Formula  Space group  Case  lab value  Functional  Remark  Result
monoclinic Na3Li5S4  No. 6  -  -  r²SCAN+D3(BJ)-ATM  -  average electron effective mass 0.40 m0
orthorhombic FrCs3Br4  No. 65  -  -  PET-MAD-S 1.6+D3(BJ) (machine-learned potential)  -  V/N 48.5 Å³ per atom
KTlPb2Cl6  R3  +2% biaxial strain in the (10-10) plane  -  DD-RSH-CAM  -  calculated minimum vertical band gap 4.909 eV
cubic NaRa2O6Br  No. 225  (001) in-plane biaxial strain of -1.5%  -  N12-SX  -  calculated minimum vertical band gap 2.887 eV; E_strained − E_unstrained 3.378 meV per atom; direction-averaged in-plane stress σip (positive for tension) -2.261 GPa
Rh5Pb3  Cmmm  -  -  PBEsol+SOC  -  calculated energy gap 0.00 eV
LaYMn2Co2Sb4  C222  -  -  MACE-MPA-0 (machine-learned potential)  doubtful: it relaxed to a cell whose proportions differ from the given one's by over 8%  formation energy per atom -0.39 eV per atom
AgAlS2  R-3m  -  AgAlS2 (chalcopyrite, I-42d): band gap = 3.13 eV  hybrid DFT (HSE06)  -  calculated minimum vertical band gap 3.201 eV
4H-germanium  No. 194  (11-20) in-plane biaxial strain of +1.2%  unstrained Ge (4-layer polytype, P63/mmc): a = 3.99, c = 13.107 Å (powder X-ray diffraction refinement); unstrained Ge (diamond cubic, Fd-3m): density = 5.35 g/cm³ (given as specific gravity)  DFT (r2SCAN)  -  cell parameter a 4.035 Å; lattice constant c 13.30 Å; volumetric mass density 5.188 g/cm^3; nearest-neighbor distance averaged over all atoms 2.463 Å; shortest bond length from Ge to its first coordination sphere 2.463 Å; maximum distance from Ge to its first-shell neighbors 2.498 Å
SbNO  I212121  -  -  hybrid DFT (HSE06)  -  V/N 20.5 Å³ per atom
Nb4N5  I4/m  -0.8% biaxial strain in the (001) plane  -  LAK  -  electronic DOS in a window of about ±0.2 eV centered on the Fermi energy 0.189 states/eV per atom
tetragonal GeSi5  No. 119  pressurized to 2 GPa  -  PET-OMat-S (machine-learned potential)  -  isotropic average of the lattice thermal conductivity tensor at 300 K 61.92 W m⁻¹ K⁻¹; κph(300 K) perpendicular to the c axis 69.22 W m⁻¹ K⁻¹; κL along the c axis at 300 K 47.34 W m⁻¹ K⁻¹; mean κ_lat of the monoisotopic crystal at T = 300 K 68.37 W m⁻¹ K⁻¹
wurtzite cadmium sulfide  No. 186  -1% [0001] uniaxial strain  CdS (F-43m): highest zone-centre phonon = 246 cm⁻¹ (film, 4.1 nm, 100 K, in situ resonant Raman)  r²SCAN+D3(BJ)-ATM  without LO-TO splitting  ω_max(Γ) 301 cm-1
Li2O  P42/mnm  +2% biaxial strain in the (001) plane  -  DFT (r2SCAN)  -  E_strained − E_unstrained 2.583 meV per atom; direction-averaged in-plane stress σip (positive for tension) 2.886 GPa
monoclinic BaSrH3I  No. 12  -  -  DFT (r2SCAN)  without LO-TO splitting  ω_max(Γ) 978 cm-1
monoclinic C2F6S  No. 11  pressurized to 2 GPa  -  r²SCAN+rVV10  -  V/N 11.7 Å³ per atom
cubic NiAlGe  No. 216  +1.6% [110] uniaxial strain  -  MS-PBEl  -  V/N 14.7 Å³ per atom